At the EAM (force field) level, TiAg3 (space group P63/mmc) shows a volume per atom of 17.4 Å^3/atom.

According to DFT-r2SCAN, In2PbBr2I2 (space group C2/m, No. 12) (ε_biax = +1.6% in the (100) plane) has a volume per atom of 39.7 Å^3/atom.

At the r2SCAN+rVV10 level, MgZn4Se3Te2 (space group R3m, No. 160) (ε_biax = +1% in the (0001) plane) shows a volume per atom of 25.9 Å^3/atom.

According to PET-MAD-S 1.6+D3(BJ) (machine-learned potential), La2SeF2Cl2 (space group R-3m, No. 166) (+2.4% strain applied along the [1-100] axis) has a volume per atom of 22.4 Å^3/atom.

At the PBEsol+U level, AgZn2InO4 (space group I-42m, No. 121) (-3% strain applied along the [110] axis) shows a volume per atom of 12.8 Å^3/atom.

At the r2SCAN0+SOC level, MgPbSn2Te4 (space group P2/m, No. 10) shows a volume per atom of 31.3 Å^3/atom.

According to r2SCAN+SOC, NbZn3Pt4 (space group I4/mmm) has a volume per atom of 14.9 Å^3/atom.

At the PET-OMAD-S (machine-learned potential) level, Sr2IrGe (space group Amm2, No. 38) shows a volume per atom of 27.1 Å^3/atom.

According to LAK, Li2MgBr4 (space group Cmmm, No. 65) has a volume per atom of 23.9 Å^3/atom.

At the DFT (LDA) level, Sn2Ge3Si3 (space group Pm, No. 6) shows a volume per atom of 24.1 Å^3/atom.

At the DFT-PBEsol level, AuBiOTe (space group Cmme) shows a volume per atom of 21.2 Å^3/atom.

According to HISS, Co2InGe2 (space group C2/m, No. 12) has a volume per atom of 14.6 Å^3/atom.

At the vdW-DF3-opt1 level, InBPSb (space group R3m, No. 160) (-0.5% strain applied along the [0001] axis) shows a volume per atom of 21.8 Å^3/atom.

According to GAM, LiRh2Mg (space group Fm-3m) has a volume per atom of 14.6 Å^3/atom.

According to PET-MAD-S 1.6 (machine-learned potential), Rb2NaCdF6 (space group Fm-3m, No. 225) has a volume per atom of 16.3 Å^3/atom.

According to r2SCAN+SOC, In5AsSb4 (space group R3m, No. 160) has a volume per atom of 33.8 Å^3/atom.

According to MACE-MPA-0 (machine-learned potential), HfCu4ZnAl2 (space group P4/mmm, No. 123) has a volume per atom of 14.2 Å^3/atom.

At the DFT-r2SCAN level, Mg2Zn3S2SeTe2 (space group Cm) shows a volume per atom of 25.0 Å^3/atom.

At the r2SCAN+D3(BJ)-ATM level, chalcopyrite CuGaSe2 shows a volume per atom of 21.5 Å^3/atom. In experiments on CuGaSe2 (I-42d), the volume is 21.76 Å³/atom (293 K, diffraction).

At the rVV10 level, SnSe (space group P3m1, No. 156) (remark: doubtful: it relaxed to a cell whose proportions differ from the given one's by over 8%) shows a volume per atom of 31.2 Å^3/atom. In experiments on SnSe (Fm-3m), the volume is 27.27 Å³/atom (diffraction).

According to GFN1-xTB (tight binding), Ge5C (space group P3m1, No. 156) has a volume per atom of 20.6 Å^3/atom.

According to r2SCAN+SOC, ScTiP2 (space group I41/amd) has a volume per atom of 17.0 Å^3/atom.

According to DFT-PBEsol, BeZnS2 (space group Pmc21, No. 26) has a volume per atom of 16.6 Å^3/atom.

According to DFT-PBEsol, Gd3GaO6 (space group Cm, No. 8) has a volume per atom of 14.8 Å^3/atom. When Gd3GaO6 (Cmc21) is measured, the volume is 13.90 Å³/atom (293 K, diffraction).

At the PET-OMat-S (machine-learned potential) level, Mg4N2ClI (space group R-3m) shows a volume per atom of 16.1 Å^3/atom.

At the PET-OMAD-S (machine-learned potential) level, Mg2Cd4Se3STe2 (space group P1) shows a volume per atom of 28.9 Å^3/atom.

According to DFT-PBEsol, chalcopyrite AgGaS2 (space group I-42d) has a volume per atom of 21.2 Å^3/atom. Measurements on it find a volume of 21.30 Å³/atom (diffraction).

At the PET-OMat-S (machine-learned potential) level, NiAs-type BaO (space group P63/mmc) shows a volume per atom of 21.4 Å^3/atom.

At the DFT-PBEsol level, Hf2ScN (space group P63/mmc, No. 194) (-1.2% strain applied along the [11-20] axis) shows a volume per atom of 17.1 Å^3/atom.

At the PBE0+SOC level, Ge3SnS2Se2 (space group Cmmm, No. 65) shows a volume per atom of 22.3 Å^3/atom.

According to r2SCAN+D3(BJ)-ATM, LiVSe3 (space group Cm, No. 8) has a volume per atom of 24.9 Å^3/atom.

According to DFT-r2SCAN, Sc2InN3 (space group P-3m1, No. 164) (-0.5% strain applied along the [0001] axis) has a volume per atom of 11.8 Å^3/atom.